Simulation summary

With GGA-PBE, we obtain for NbInC₂ [P6₃mc] a CBM effective mass of 0.47 m_e. With GGA-PBEsol, we obtain for Ti3W3Ir2 [Pmm2] (-1.2% biaxial strain in the (001) plane) a mean atomic volume of 14.9 Å3/atom. With PBE+rVV10L, we obtain for VNbO4 [Cmmm] (+1% biaxial strain in the (010) plane) a magnetization M of 0.31 μB/atom. With CHGNet 0.3.0 (machine-learned potential), we obtain for InCr₂LiF₈ [I422] (+2.4% isotropic strain within the (001) plane) an energy relative to the unstrained structure of 4.014 meV per atom and an average in-plane normal stress (+ tensile, − compressive) of 1.920 GPa. Calculations on GeSi₂N₄ [P2₁/m] with PET-MAD-S 1.6 (machine-learned potential) yield a mean atomic volume of 11.0 Å3/atom. Calculations on InNaSe₂ [R3̄m] with PBE+D3(BJ) yield a computed smallest direct gap of 1.288 eV. With GGA-PBEsol, we obtain for AlCu₂Ir [R3m] (under 2.5 GPa pressure) a mean atomic volume of 12.5 Å3/atom. Calculations on ZnK₆Te₄ [P6₃mc] (+2% isotropic strain within the (0001) plane) with GGA-PBE yield a strain perpendicular to the (0001) plane of -2.174 %. With PBEsol0, we obtain for CdPbSeTe [R3m] a computed band gap of 1.09 eV. Calculations on L10 FeNi [P4/mmm] with CHGNet 0.3.0 (machine-learned potential) yield a mean atomic volume of 11.2 Å3/atom. Experimentally, FeNi (P4/mmm) has a volume of 11.49 Å³/atom (diffraction). Calculations on ZrHfSi₄ [P2/c] with GGA-PBEsol yield a density of states within about 0.4 eV of the Fermi energy of 0.328 states/eV per atom. Calculations on ZrHf3O8 [Cmmm] with r2SCAN+rVV10 yield a Voigt–Reuss–Hill shear modulus of 105.5 GPa, a VRH-averaged elastic modulus E of 274.1 GPa, an isotropic Poisson ratio (VRH) of 0.300, an aggregate compressional wave velocity V_P of 6.658 km/s and an aggregate shear-wave velocity V_S of 3.561 km/s. With r2SCAN+D3(BJ), we obtain for WMoSe2Te2 [P-6m2] (+1% biaxial strain in the (0001) plane, other dimensions held) an energy relative to the unstrained structure of 2.597 meV per atom and an average in-plane normal stress (+ tensile, − compressive) of 1.895 GPa. Calculations on C15 yttrium dialuminide (under 1 GPa pressure) with LAK yield a density of states within about 0.2 eV of the Fermi energy of 0.514 states/eV per atom. With PET-OMAD-S (machine-learned potential), we obtain for TaSi [Cmmm] a mean atomic volume of 15.4 Å3/atom. Calculations on elemental iron [I4/mmm] (uniaxial strain ε = -1.2% along [001]) with MACE-MPA-0 (machine-learned potential) (remark: doubtful) yield an energy relative to the unstrained structure of 0.397 meV per atom and a tension-positive uniaxial stress of -1.027 GPa. Calculations on InAuTe₂ [P6̄m2] (keeping the AuGaTe₂ lattice) with PBE+D3(BJ) (remark: doubtful: the cells may differ in a second way, such as a distortion that only some of them made, so their differences needn't come from the stated change) yield a density of states within about 0.4 eV of the Fermi energy of 0.428 states/eV per atom. With r²SCAN, we obtain for V₂WBa₃O₉ [P6₃/mmc] a magnetization M of 0.00 μB/atom. With r2SCAN+rVV10, we obtain for MoCl₆ [Im3̄m] a CBM effective mass of 2.35 m_e. With rVV10, we obtain for Ge3SiC2 [P3m1] (at 3 GPa) a ΔV/V of -4.544 %. Calculations on BiRuSr₂O₆ [P4/mmm] with GGA-PBE yield a magnetization M of 0.20 μB/atom. With HSE06, we obtain for Pb2HfTiO6 [Imm2] a computed band gap of 3.87 eV. Calculations on MoSi2-type AlAu₂ with PET-OMat-S (machine-learned potential) (remark: without LO-TO splitting) yield a highest Γ-point phonon frequency of 182 cm-1. With Stillinger-Weber (force field), we obtain for ZnCd₃Se₂Te₂ [P3m1] (remark: without LO-TO splitting) a highest Γ-point phonon frequency of 296 cm-1. Calculations on Co₃Hf₃Ge₂Si [P6̄2m] with PW91 (remark: doubtful) yield a magnetization M of 0.06 μB/atom. With r²SCAN, we obtain for YRbS₂ [R3̄m] (+2% isotropic strain within the (112̄0) plane) a mean atomic volume of 28.2 Å3/atom. When unstrained YRbS2 (R-3m) is measured, the volume is 26.95 Å³/atom (302 K, diffraction). With WC, we obtain for CdCaC₂O₆ [R3̄] a CBM effective mass of 0.83 m_e. Calculations on MoPtTe₄ [P6̄m2] with r²SCAN (remark: doubtful: it includes the strain energy of another functional's geometry) yield an E_form of -0.17 eV/atom. With GGA-PBE, we obtain for TiHfSi₄ [F222] an E_form of -0.51 eV/atom. With LDA, we obtain for a 2D sheet of Sc₂Se₂Te (remark: doubtful) an E_vac − E_VBM of 5.47 eV. With MACE-MPA-0 (machine-learned potential), we obtain for InScN₂ [P3m1] a mean atomic volume of 15.2 Å3/atom. Calculations on AlGa₅N₆ [P3m1] with LDA (remark: doubtful: it includes the strain energy of another functional's geometry) yield an E_form of -1.11 eV/atom.